Computed values

Calculations on a neutral missing Zn atom (v_Zn) in orthorhombic CdHgZn2Te4 (Pmm2, no. 25) (32-atom cell) with hybrid DFT (HSE06) yield a calculated widest gap near the Fermi level of 1.340 eV and a calculated gap between filled and empty levels of 0.000 eV.

With r2SCAN+D3(BJ), we obtain for a neutral missing N atom (v_N) (next to 1 Ga and 3 In) in trigonal In4GaAlN6 (P3, no. 143) (36-atom cell) a calculated widest gap near the Fermi level of 1.637 eV and a calculated gap between filled and empty levels of 0.000 eV.

With PBEsol+U, we obtain for Sn substituting for P (Sn_P) in monoclinic CsNaCuP (P2_1/m, no. 11) (1 in 8) a calculated widest gap near the Fermi level of 0.594 eV and a calculated gap between filled and empty levels of 0.024 eV.

With r2SCAN+rVV10, we obtain for Zn substituting for Al (Zn_Al) in monoclinic Ca3Al2P4 (C2/c, no. 15) (1 in 8) a calculated widest gap near the Fermi level of 1.467 eV and a calculated gap between filled and empty levels of 0.000 eV.

Calculations on a 2D slab of AuPS2 with DFT (r2SCAN) yield a calculated widest gap near the Fermi level of 1.066 eV and a calculated gap between filled and empty levels of 1.066 eV.

Calculations on orthorhombic perovskite LaInO3 with r2SCAN+SOC yield a calculated widest gap near the Fermi level of 3.498 eV and a calculated gap between filled and empty levels of 3.498 eV.

With LC-ωPBE, we obtain for a neutral Zn-on-Mg antisite defect (Zn_Mg) (site 2 of 2) in tetragonal Mg3Cd2ZnTe6 (P-4m2, no. 115) (48-atom cell) a calculated widest gap near the Fermi level of 6.848 eV and a calculated gap between filled and empty levels of 6.848 eV.

Measurements on undoped CdSnO3 (Pnma) find an optical gap of 3.0 eV (at an unstated temperature). Calculations on Bi substituting for Cd in CdSnO3 (Pnma) (1 in 8) with WC yield a calculated widest gap near the Fermi level of 1.040 eV and a calculated gap between filled and empty levels of 0.000 eV.